Calculated properties

osmium dioxide (space group P4_2/mnm) by B3LYP -> length of lattice vector a 4.551 Å, c 3.201 Å; vs lab value: a = 4.519, c = 3.196 Å (rutile type)
cesium silver bismuth bromide double perovskite, at the r2SCAN+rVV10 geometry by G0W0 from PBE -> calculated bandgap 2.4 eV; vs lab value: band gap = 2.19 eV (elpasolite (double perovskite), powder, indirect)
δ-cesium lead iodide by r2SCAN0 -> average volume per atom 46 Å³ per atom; vs lab value: volume = 44.39 Å³/atom (293 K, diffraction)
wurtzite ZnO (space group P63mc) by SCAN -> ΔHf -1.6 eV/atom; vs lab value: formation enthalpy = -348.3 kJ/mol (zincite, 298 K)
Heusler MnRu2Si by r²SCAN -> cohesive energy E_coh 5.69 eV/atom
B1 rubidium chloride, at the r2SCAN+rVV10 geometry by LC-ωPBE -> calculated bandgap 11.7 eV; vs lab value: band gap = 8.3 eV
LiClO4 (space group Pnma) by B3LYP -> calculated minimum direct energy gap 8.38 eV
zincblende cadmium sulfide (space group F-43m) by r2SCAN+D4 -> isotropic shear modulus 16.7 GPa, isotropic Young's modulus 45.9 GPa, Poisson coefficient ν in the isotropic approximation 0.377, stiffness matrix element C11 74.1 GPa, stiffness matrix element C12 56.4 GPa, stiffness matrix element C13 56.4 GPa; vs lab value: CdS (P63mc): shear modulus = 15 GPa, Young's modulus = 45 GPa; CdS (hexagonal, P63mc): Poisson's ratio = 0.38 (293 K, polycrystal average from single-crystal data)
ilmenite nickel titanate (space group R-3) by HSE06 (remark: in its own antiferromagnetic order) -> magnetic moment 0.0 μB per atom; vs lab value: saturation moment per atom = 0.446 μB (in a saturating field, 1.5 K, pulsed-field magnetisation)
CuBaSeF (space group P4/nmm) by r2SCANh -> calculated bandgap 2.4 eV; vs lab value: band gap = 3.0 eV (optical measurement)
VCl3 (space group R-3) by r2SCAN+U+rVV10 (remark: in its own antiferromagnetic order) -> magnetic moment 0.0 μB per atom
chalcopyrite cadmium tin phosphide (space group I-42d), at the r2SCAN+rVV10 geometry by PBEsol (remark: on the structure from r²SCAN+rVV10) -> electronic dielectric constant 13.2; vs lab value: electronic permittivity = 10 (chalcopyrite)
stibiocolumbite (NbSbO4) by r2SCANh -> low-frequency dielectric constant 62
L12 Ni3Fe (space group Pm-3m) by LAK -> average volume per atom 12 Å³ per atom; vs lab value: volume = 11.14 Å³/atom (diffraction)
ilmenite FeTiO3 (space group R-3) by HSE06+D3 (remark: D3 may have made this false; near a switch in D3) -> stiffness matrix element C33 262 GPa, stiffness matrix element C44 56.4 GPa, stiffness matrix element C66 77.0 GPa
ScOs2 (space group P63/mmc) by MS2 -> length of lattice vector a 5.165 Å, c 8.462 Å; vs lab value: a = 5.188, c = 8.505 Å (MgZn2 type (C14))
alpha-tin selenide by PBE0 -> isotropic shear modulus 17.5 GPa, isotropic Young's modulus 42.2 GPa, Poisson coefficient ν in the isotropic approximation 0.210, stiffness matrix element C11 41.4 GPa, stiffness matrix element C12 8.5 GPa, stiffness matrix element C13 10.1 GPa; vs lab value: shear modulus = 16 GPa (α), Young's modulus = 39 GPa (α), Poisson's ratio = 0.37 (ultrasonic pulse echo)
manganese tungstate (space group P2/c) by AM05, under hydrostatic pressure -> bulk modulus B 125 GPa; vs lab value: bulk modulus = 131 GPa (single crystal, high-pressure single-crystal diffraction of Macavei and Schulz)
RhLa (space group Cmcm) by vdW-DF3-opt2 -> ΔHf -0.7 eV/atom; vs lab value: formation enthalpy = -113 kJ/mol, or -0.584 eV/atom (298 K, high temperature calorimetry)
β-potassium chromate by revTPSS (remark: without LO-TO splitting) -> highest Γ-point phonon frequency 942 1/cm
rocksalt indium monotelluride by HSEsol (remark: without LO-TO splitting) -> highest Γ-point phonon frequency 86 1/cm
pyrope garnet Al2Mg3Si3O12 by optB88-vdW -> isotropic shear modulus 87.1 GPa, isotropic Young's modulus 222 GPa, Poisson coefficient ν in the isotropic approximation 0.275, stiffness matrix element C11 283 GPa, stiffness matrix element C12 105 GPa, stiffness matrix element C13 105 GPa; vs lab value: shear modulus = 90 GPa (garnet), Poisson's ratio = 0.274 (295 K, Voigt-Reuss-Hill average of measured elastic constants), C11 = 295 GPa (pyrope, garnet, single crystal, 298 K), C12 = 117 GPa (pyrope, garnet, single crystal, 298 K)
KAl3(SO4)2(OH)6 (space group R-3m) by BLYP -> isotropic shear modulus 38.7 GPa, isotropic Young's modulus 90.6 GPa, Poisson coefficient ν in the isotropic approximation 0.172, stiffness matrix element C11 152 GPa, stiffness matrix element C12 37.0 GPa, stiffness matrix element C13 14.7 GPa
ErPt3 (space group Pm-3m) by revTPSS -> average volume per atom 16 Å³ per atom; vs lab value: volume = 16.63 Å³/atom (diffraction)
zircon erbium orthovanadate by optB88-vdW -> bulk modulus B 143 GPa; vs lab value: bulk modulus = 136 GPa (from Brillouin-scattering elastic constants)
rhombohedral potassium iodate (space group R3m) by r2SCAN+D3 (remark: of the electrons alone, at long wavelengths) -> optical index n 1.89, birefringence 0.147; vs lab value: KIO3 (monoclinic): refractive index = 1.828 (single crystal, at 589 nm, middle principal value)
FeSi-type cobalt monosilicide by PBEsol -> magnetic moment 0.0 μB per atom
eskolaite (chromia) by revPBE -> low-frequency dielectric constant 15; vs lab value: static permittivity = 13.3
Nb2AlC MAX phase (space group P63/mmc) by OFR2 -> stiffness matrix element C33 309 GPa, stiffness matrix element C44 146 GPa, stiffness matrix element C66 109 GPa
Cu4KAsS4 (space group P2_1) by r²SCAN -> cohesive energy E_coh 3.58 eV/atom
Ruddlesden-Popper strontium orthotitanate by PBEsol (remark: the highest polar mode's) -> ωTO(Γ) 548 1/cm
monoclinic germanium phosphide by SCAN -> length of lattice vector a 16.190 Å, unit cell dimension b 3.630 Å, c 9.555 Å, beta 106.03 degrees; vs lab value: a = 15.195, b = 3.634, c = 9.194 Å (single crystal, single-crystal X-ray diffraction, on the paper's own axes)